compound, symmetry, functional, remark, highest optical phonon frequency at Γ [1/cm], observed
beta-MnS, F-43m, revPBE+D3, D3 may have made this false; without LO-TO splitting, 320, "MnS (rock salt, Fm-3m): highest zone-centre phonon = 185 cm⁻¹ (infrared reflectance)"
cubic mercury thiochromite (HgCr2S4), #227, optB86b-vdW, without LO-TO splitting, 371, -